Calculated properties

formula, space group, case, functional, remark, result, lab value
rhombohedral LaGe3, "R-3m, rhombohedral", -, GGA-PBEsol, -, bulk modulus 75 GPa, -
monoclinic NaZnCdInS4, "Cm, monoclinic", -, vdW-DF-cx, -, theoretical band gap 1.2 eV, -
monoclinic Ga2Te2S3, "C2/m, monoclinic", -, DFT-LDA, doubtful, hole mass (harmonic mean over directions) 0.174 m_e, -
zircon-type scandium orthovanadate, "I41/amd, tetragonal", -, HSE, -, volume 12 Å³ per atom, "volume = 11.79 Å³/atom (296 K, diffraction)"
MgNbOsGa, F-43m, "(110) surface, 11.0 Å film", HISS+SOC, -, theoretical band gap 0.0 eV, -
In3GaP2Sb2, R3m, "(11-20) surface, 4.3 Å film", GGA-PBEsol, -, theoretical band gap 1.4 eV, -
hexagonal magnesium carbodiimide, "P63/mmc, hexagonal", "(11-20) face, 4.9 Å film", r2SCAN+rVV10, -, ionization potential 5.1 eV, -
CoSeBr, C2/m, -, r2SCAN+rVV10, -, bulk modulus 37 GPa, -
Sc3Ag2RhGe3, Amm2, -, r²SCAN, doubtful: the cell and its end members may not have kept one structure, energy of mixing from ScRhGe and ScAgGe in the P-62m structure 28.89 meV/atom, -
monoclinic AuHgS, "C2/m, monoclinic", "(001) face, 6.5 Å film", r²SCAN, doubtful, work function 4.8 eV, -
tetragonal CuZn2GaTe4, "I-42m, tetragonal", -, HSE, -, theoretical widest gap near the Fermi level 1.732 eV; theoretical gap between filled and empty levels 1.732 eV, -
monoclinic ZnN6, "C2, monoclinic", "substitutional Au on the Zn site (AuZn), 25% Au", HSE, -, lattice constant a 10.62 Å; lattice constant b 6.210 Å; lattice constant c 7.808 Å; mean distance from the doped site to its 4 nearest neighbours 2.190 Å; change in volume per atom 2.646 %, -